{"compound": "Au5BiS4", "space_group": "P-1", "method": "mBEEF", "remark": "doubtful: it includes the strain energy of another functional's geometry", "heat of formation [eV atom⁻¹]": -0.08}
{"compound": "Sn3Ge4C", "space_group": "P3m1", "method": "MACE-MPA-0 (machine-learned potential)", "heat of formation [eV atom⁻¹]": 0.34}
{"compound": "YCu2Ga2", "space_group": "P4/nmm", "method": "DFT-PBEsol", "heat of formation [eV atom⁻¹]": -0.47}
{"compound": "GdZnSn2", "space_group": "P4/nmm", "method": "DFT-r2SCAN", "remark": "doubtful: it includes the strain energy of another functional's geometry", "heat of formation [eV atom⁻¹]": -0.46}
{"compound": "Rb2KTa3O9", "space_group": "P3m1", "method": "DFT (LDA)", "heat of formation [eV atom⁻¹]": -3.02}
{"compound": "InSn", "space_group": "I41/amd", "method": "PET-OMat-S (machine-learned potential)", "heat of formation [eV atom⁻¹]": 0.00}
{"compound": "Ba2NiSbO6", "space_group": "Fm-3m", "method": "optB88-vdW", "heat of formation [eV atom⁻¹]": -2.13}
{"compound": "Hf2CrN3", "space_group": "Immm", "method": "MACE-MPA-0 (machine-learned potential)", "heat of formation [eV atom⁻¹]": -1.33}
{"compound": "CaAl2Se2Te2", "space_group": "Cccm", "method": "DFT-HSE06", "heat of formation [eV atom⁻¹]": -1.13}
{"compound": "Mg6S5Se", "space_group": "C2/m", "method": "r²SCAN+D3(BJ)", "remark": "doubtful: it includes the strain energy of another functional's geometry", "heat of formation [eV atom⁻¹]": -1.71}
{"compound": "ScSb", "space_group": "P63/mmc", "method": "WC", "remark": "doubtful: it includes the strain energy of another functional's geometry", "heat of formation [eV atom⁻¹]": -0.99, "experiment": "ScSb (Fm-3m): formation enthalpy -1.161 eV/atom (298 K, direct synthesis calorimetry)"}
{"compound": "CaZrSiGeO7", "space_group": "P1", "method": "DFT-PBEsol", "heat of formation [eV atom⁻¹]": -2.81}
{"compound": "CsRbSe6", "space_group": "P1", "method": "DFT-PBEsol", "remark": "doubtful: it relaxed to a cell whose proportions differ from the given one's by over 8%", "heat of formation [eV atom⁻¹]": -0.51}
{"compound": "SrGa4O7", "space_group": "C2/c", "method": "DFT (LDA)", "remark": "doubtful: it includes the strain energy of another functional's geometry", "heat of formation [eV atom⁻¹]": -2.42}
{"compound": "Li4Bi4SeS3", "space_group": "Cm", "method": "SOGGA", "heat of formation [eV atom⁻¹]": -0.65}
{"compound": "C14N2H6SeS", "space_group": "P1", "method": "PET-OMat-S+D3(BJ) (machine-learned potential)", "heat of formation [eV atom⁻¹]": 0.05}
{"compound": "KNaTeBr6", "space_group": "P312", "method": "DFT-r2SCAN", "heat of formation [eV atom⁻¹]": -1.19}
{"compound": "TiPtGe2", "space_group": "Pmc21", "method": "DFT-r2SCAN", "heat of formation [eV atom⁻¹]": -0.48}
{"compound": "V2CSn MAX phase", "method": "DFT-PBEsol", "heat of formation [eV atom⁻¹]": -0.44}
{"compound": "Cu2Ga4S6IBr", "space_group": "P1", "method": "DFT-PBEsol", "remark": "doubtful: it relaxed to a cell whose proportions differ from the given one's by over 8%", "heat of formation [eV atom⁻¹]": -0.65}
{"compound": "Sr2Ir2Sn", "space_group": "C2/c", "method": "DFT-HSE06", "remark": "doubtful: it includes the strain energy of another functional's geometry", "heat of formation [eV atom⁻¹]": -0.52}
{"compound": "SrCu2SiS4", "space_group": "I-42m", "method": "r²SCAN+SOC", "remark": "doubtful: it includes the strain energy of another functional's geometry", "heat of formation [eV atom⁻¹]": -1.05}
{"compound": "LiNbO3-type zinc metastannate", "method": "DFT-PBEsol", "heat of formation [eV atom⁻¹]": -1.62}
{"compound": "Ni6CuAl5", "space_group": "Immm", "method": "vdW-DF-cx", "remark": "doubtful: it includes the strain energy of another functional's geometry", "heat of formation [eV atom⁻¹]": -0.57}